Simulation summary

Sb₂O₃ (space group P31c, no. 159) by PET-OMat-S+D3(BJ) (machine-learned potential) (remark: without LO-TO splitting) => top zone-centre optical mode 587 1/cm; vs lab value: Sb2O3 (Pccn): highest zone-centre phonon 683.3 cm⁻¹ (powder, Raman)
scheelite LuNbO₄ by PBEsol (remark: without LO-TO splitting) => top zone-centre optical mode 782 1/cm
Mg2CdZnSe4 (space group P-42m) by PBEsol (remark: without LO-TO splitting) => top zone-centre optical mode 292 1/cm
chalcopyrite CdGeAs₂, +3% strain along [110], no Poisson relaxation by MACE-MPA-0+D3(BJ) (machine-learned potential) (remark: without LO-TO splitting) => top zone-centre optical mode 238 1/cm; vs lab value: unstrained CdGeAs2 (I-42d): highest zone-centre phonon 273.7 cm⁻¹ (room-temperature micro-Raman)
CuNiSb (space group P4/nmm, no. 129) by PET-OMat-S (machine-learned potential) (remark: without LO-TO splitting) => top zone-centre optical mode 222 1/cm
AuTaO₃ (space group R3̄c, no. 167) by N12 (remark: without LO-TO splitting) => top zone-centre optical mode 884 1/cm
CaLiScIn (space group F4̄3m, no. 216), at the lattice parameters of CaMgScIn by PBEsol (remark: without LO-TO splitting) => top zone-centre optical mode 276 1/cm
RbLi₂YCl₆ (space group R3̄, no. 148), +1.8% shear, axes [0001] and [11̄00] by PBEsol (remark: without LO-TO splitting) => top zone-centre optical mode 323 1/cm
Pb₂ZnSe₂Te (space group P3̄m1, no. 164) by r2SCAN (remark: without LO-TO splitting) => top zone-centre optical mode 155 1/cm
BBr₃ (space group P6₃/m, no. 176), at a pressure of 1 GPa by r2SCAN+D3(BJ) (remark: without LO-TO splitting) => top zone-centre optical mode 796 1/cm
In₂Al₂NP₃ (space group P3m1, no. 156) by r2SCAN (remark: without LO-TO splitting) => top zone-centre optical mode 530 1/cm
SiSSe (space group Ima2, no. 46), at a pressure of 4 GPa by r2SCAN+D3(BJ) (remark: without LO-TO splitting) => top zone-centre optical mode 602 1/cm
ilmenite-type CaSnO₃, -2% [112̄0] uniaxial strain by r2SCAN (remark: without LO-TO splitting) => top zone-centre optical mode 629 1/cm
C40 VSi2 (space group P6222), +1.2% uniaxial strain along [11-20] by r2SCAN (remark: without LO-TO splitting) => top zone-centre optical mode 429 1/cm
black P by rVV10 (remark: without LO-TO splitting) => top zone-centre optical mode 452 1/cm; vs lab value: highest zone-centre phonon 467 cm⁻¹ (orthorhombic A17 black phosphorus, Raman)
Mg3IrNi2In3 (space group P-62m) by PBEsol (remark: without LO-TO splitting) => top zone-centre optical mode 322 1/cm